Calculated properties

| Formula | Space group | Case | Functional | Remark | Result | expt. |
|---|---|---|---|---|---|---|
| tetragonal As2BaHfRu | No. 119 | - | DFT-PBEsol | - | min. optical phonon freq. at Γ (imag. as negative) 77.69 cm-1 | - |
| trigonal ordered Ta0.5Nb0.5Mo2 | No. 164 | - | DFT-PBEsol | - | density of states within about 0.2 eV of the Fermi energy 0.502 states/eV per atom; GH 101.9 GPa; E_VRH 269.5 GPa; elastic stiffness c11 386.5 GPa; elastic stiffness c12 178.6 GPa; elastic stiffness c13 198.8 GPa | - |
| Heusler TiCo2Al | Fm-3m | +1.2% biaxial strain in the (001) plane | BLYP | - | density of states within about 0.2 eV of the Fermi energy 0.446 states/eV per atom; ⟨vF⟩ 3.016 10⁵ m/s; DOS spin polarization near EF 84.61 %; maximum site-projected spin moment 0.620 μ_B; E_strained − E_unstrained 2.836 meV atom⁻¹; avg. in-plane stress (+ = tension) 3.034 GPa | unstrained TiCo2Al (Fm-3m): ordered moment 0.35 μB (for Co) |
| r-BN | R3m | +2% uniaxial strain along [11-20] | rev-vdW-DF2 | doubtful: two programs disagree under rev-vdW-DF2 | κph ∥ c at 300 K 9.970 W/mK | unstrained BN (hexagonal (α-BN), P63/mmc): thermal conductivity 2.9 W/(m K) (along c) |
| hexagonal zinc monosulfide | No. 186 | at a pressure of 5 GPa | Stillinger-Weber (force field) | - | volume per atom 18.9 A^3/atom | ZnS (16-layer polytype, P63mc) at ambient pressure: volume 19.78 Å³/atom (diffraction) |
| rhombohedral dibismuth triselenide | - | [11-20] axis strained by +2.4%, remaining dimensions unchanged | GFN1-xTB (tight binding) | without LO-TO splitting | maximum zone-center phonon frequency (no LO-TO splitting) 205 cm-1 | Bi2Se3 (R-3m): highest zone-centre phonon 178 cm⁻¹ (at 4 K, by Raman scattering, on a single crystal) |
| monoclinic CrIr10Ta | No. 12 | - | DFT-r2SCAN | - | min. optical phonon freq. at Γ (imag. as negative) 92.60 cm-1 | - |
| triclinic Au2CuGa3Sn3Zr3 | No. 2 | (010) biaxial strain, ε = -3% | PET-MAD-S 1.6 (machine-learned potential) | - | volume per atom 18.2 A^3/atom | - |
| tetragonal Ag2CaGe2 | No. 139 | [110] axis strained uniaxially by +1% | revTPSS | - | density of states within about 0.2 eV of the Fermi energy 0.293 states/eV per atom | - |
| orthorhombic cobalt monogermanide | No. 62 | (010) biaxial strain, ε = -1% | DFT-HSE06 | - | density of states within about 0.2 eV of the Fermi energy 0.406 states/eV per atom; E_strained − E_unstrained 2.387 meV atom⁻¹; avg. in-plane stress (+ = tension) -2.758 GPa | - |
| rhombohedral NiPtSi4 | No. 166 | - | OFR2 | - | volume per atom 14.6 A^3/atom | - |
| monoclinic BrI2Sc | No. 12 | - | rVV10 | without LO-TO splitting | maximum zone-center phonon frequency (no LO-TO splitting) 250 cm-1 | - |
| trigonal AgCuLi | No. 156 | - | DFT-r2SCAN | - | density 6.807 g cm⁻³; average nearest-neighbor distance 2.665 Å; cell length a 2.748 Å; unit-cell parameter c 6.651 Å; mean bond length between the Li site and its 12 nearest neighbours 2.728 Å | - |
| cubic RhTa3 | No. 225 | - | DFT-PBEsol | - | volume per atom 16.5 A^3/atom | - |
| orthorhombic ClCs2F3Pd | No. 38 | - | PET-MAD-S 1.6 (machine-learned potential) | - | formation energy -2.21 eV per atom | - |
| trigonal Cl6InRbSn | No. 149 | - | optPBE-vdW | - | me* 1.05 m_0 | - |